First-principles data

compound, space group, system, experiment, theory, remark, highest optical phonon frequency at Γ [cm⁻¹]
half-Heusler TiNiSn, F-43m, +2.25% biaxial strain in the (001) plane, unstrained TiNiSn (F-43m): highest zone-centre phonon = 255 cm⁻¹ (Raman spectroscopy), DFT-PBE, without LO-TO splitting, 240
ZnBaC₂O₆, R-3m, -, -, PBEsol+D3(BJ), without LO-TO splitting, 1434
NaCdSb, Pnma, +1.6% biaxial strain in the (001) plane, -, MACE-MPA-0 (machine-learned potential), without LO-TO splitting, 136
K2PbSnH6, P4/mmm, -, -, PET-MAD-S 1.6 (machine-learned potential), without LO-TO splitting, 960
In₂Au₂SSe₃, C2, -, -, MACE-MPA-0 (machine-learned potential), doubtful: it relaxed to a cell whose proportions differ from the given one's by over 8%; without LO-TO splitting, 316
CuS, P4₂/mmc, at 10 GPa, "CuS (P63/mmc): highest zone-centre phonon = 475 cm⁻¹ (film, Raman spectroscopy)", DFT-PBE, without LO-TO splitting, 374
SnSi₃, R3m, on the lattice of GeSi3, -, DFT-PBE, without LO-TO splitting, 521
Ni₃Co₃Mg₂C₂, P-4m2, -, -, MACE-MPA-0 (machine-learned potential), without LO-TO splitting, 520
SnGeSi₂O₈, P2/m, -, -, rigid-ion Morse (force field), without LO-TO splitting, 970
NbTi₂N₃, P-3m1, -, -, PET-OMat-S (machine-learned potential), without LO-TO splitting, 568
Hf₂SrCaO₆, Amm2, -, -, MACE-MPA-0 (machine-learned potential), without LO-TO splitting, 804
SnTiSi2O8, I-4m2, -, -, rigid-ion Morse (force field), without LO-TO splitting, 1025
gamma-CuBr, F-43m, -, "highest zone-centre phonon = 138 cm⁻¹ (single crystal, 80 K, Raman)", DFT (LDA), without LO-TO splitting, 162
Bi4PO4I, C2/m, -, -, SevenNet-l3i5 (machine-learned potential), without LO-TO splitting, 446
SiGe, P-6m2, -1% biaxial strain in the (10-10) plane, "Si0.5Ge0.5 (diamond-type random alloy, Fd-3m): highest zone-centre phonon = 490 cm⁻¹ (film, 300 K, Raman scattering)", PET-OMat-S (machine-learned potential), without LO-TO splitting, 459
SnAg₂Br₄Cl₂, I4/mmm, -, -, AM05, without LO-TO splitting, 323